DFT results

* Pb2SSe (P4/nmm), (100) surface, 8.6 Å film: DFT (r2SCAN) mean distance to the nearest neighbour 2.796 Å, distance between the film's outermost nuclei 6.557 Å, shortest distance between two atoms 2.746 Å
* ordered CaHf₀.₂₅Zr₀.₇₅S₃ (Pm): DFT (PBEsol) volume 20.9 Å³/atom
* alpha-gallium sesquioxide (R-3c): DFT (PBEsol) calculated band gap 2.67 eV; vs experimental value: band gap 5.1 eV (α, corundum)
* Sn₃ZnO₄ (Pmm2), atomically thin sheet, 3 layers: r2SCAN+D3(BJ) (remark: doubtful) electron affinity 2.79 eV
* Nb3N5 (Cmcm): DFT (LDA) calculated smallest direct gap 0.948 eV
* ordered GaTe₀.₅Se₀.₅ (R3m), atomically thin sheet, 2 layers: DFT (r2SCAN) (remark: doubtful) ionization energy 5.04 eV
* CaRbF3 (Pm-3m): DFT (PBE) bulk modulus 47 GPa; vs experimental value: bulk modulus 50 GPa (295 K, high-pressure neutron powder diffraction)
* ordered W₀.₂₅Mo₀.₇₅S₂ (Pmm2), Sb substituting for S (site 4 of 4), 1 in 16: r2SCAN+rVV10 (remark: doubtful: the moment doesn't fit the electron count, so bands are partly filled on this k-mesh) net spin moment of the cell 0.875 μB, largest spin moment on one atom 0.153 μB
* InCu₃O₂ (P2), (100) surface, 9.1 Å film: DFT (PBEsol) work function 3.94 eV
* SiGe (P3m1), neutral Ge vacancy, 36-atom cell: hybrid DFT (HSE06) net spin moment of the cell 0.000 μB, largest spin moment on one atom 0.001 μB
* ordered Al₀.₆₂₅In₀.₃₇₅N (Cm): PET-OMat-S (machine-learned potential) energy of mixing from InN and AlN in the P63mc structure 55.41 meV/atom
* rock-salt ScN (Fm-3m), (110) surface, 16.0 Å film: DFT (PBE) surface energy 2.64 J/m2
* α-niobium hemicarbide (Pnma): DFT (r2SCAN) lattice constant a 10.96 Å, lattice constant b 3.094 Å, lattice constant c 4.975 Å
* ordered HfS₀.₅SeTe₀.₅ (Pm), atomically thin sheet, 1 layer: PBE+rVV10L (remark: doubtful: it includes the strain energy of another functional's geometry) energy of formation -1.21 eV/atom
* ordered Mg₀.₅Zn₀.₅O (P3m1), Cu substituting for Zn (site 2 of 2), 1 in 8: PBE+D3(BJ) net spin moment of the cell 1 μB, largest spin moment on one atom 0.569 μB
* copper monoxide (P4₂/mmc), (101) surface, 10.3 Å film: DFT (PBEsol) surface energy 0.96 J/m2